Simulation summary

A neutral Cu vacancy defect (VCu) (next to 3 Ag and 9 Cu) in Ag2Cu7 in C2/m (27-atom cell, Ag-rich growth conditions) was studied in HSE06 (remark: doubtful: it includes the strain energy of another functional's geometry), where its formation energy equals 1.0 eV.
Within HSE06, the Sc2SeSi (001) surface in Cmcm (thickness t = 7.4 Å) (remark: doubtful: the average over energy may be far from the value at the Fermi level itself, and can even change the other way) is found to have a N(E) within ~0.2 eV of EF of 0.573 states/eV per atom.
Within HISS, neutral O at an interstitial site (O_i) in Ag14GeSn in Amm2 (calculated in a cell of 32 atoms) is found to have a N(E) within ~0.4 eV of EF of 0.241 states/eV per atom.
The (100) surface of SrZnO2 in Pnma (8.7 Å film) was studied in HSE03 (remark: doubtful: the cells may differ in a second way, such as a distortion that only some of them made, so their differences needn't come from the stated change), where its electron affinity (EA) equals 3.4 eV.
Within r2SCAN, a neutral Al vacancy defect (VAl) (site 4 of 4) in Al4AsSb3 in P3m1 (calculated in a cell of 72 atoms) is found to have an average nearest-neighbor outward relaxation at the defect site of -0.274 Å and a maximum atomic displacement in the host lattice of 0.285 Å.
Within MS-B86bl, OSc in P63/mmc is found to have a N(E) within ~0.4 eV of EF of 0.317 states/eV per atom.
Within PBEsol, a neutral Pt-on-Hf antisite in ScHfPtPd in F-43m (32-atom cell, from the pure elements) is found to have a formation energy of -0.8 eV.
Within LDA, HgS2Sn in P-1 is found to have a mean atomic volume of 22 Å³/atom.
Within PBEsol, Ta2Co5NiAl4 in I4/mmm is found to have a mean atomic volume of 12 Å³/atom.
Ru6RhAl7 in P4/mmm was studied in HSE06, where its stiffness matrix element C33 equals 373.9 GPa, its stiffness matrix element C44 equals 131.1 GPa and its Poisson's ratio from the Hill-averaged bulk and shear moduli equals 0.268.
Within r²SCAN+rVV10, Te substituting for S (site 1 of 6) in BiAs3S6 in P21/m (1 in 24) (remark: doubtful: it includes the strain energy of another functional's geometry) is found to have an energy of substitution of 0.2 eV.
Br6PdTl2 in Fm-3m was studied in LDA, where its mean atomic volume equals 27 Å³/atom.
Within r2SCAN, BaFeNa2O8V2 in P-3m1 is found to have a mean atomic volume of 13 Å³/atom. Measurements on it find a volume of 13.65 Å³/atom (293 K, diffraction).
Within HSEsol, the (110) surface of MnCoPtGa in F-43m (6.3 Å film) is found to have a computed bandgap of 0.0 eV.
Substitutional Cu on the Co site (CuCo) (12-fold site) in B6Co21Sn2 in Fm-3m (substituted fraction x = 1/21) was studied in PET-OMat-S (machine-learned potential), where its energy of substitution equals 0.2 eV.
Within LDA, the B4CO4 (110) surface in I-4 (thickness t = 4.0 Å) is found to have an electron affinity (EA) of 4.2 eV.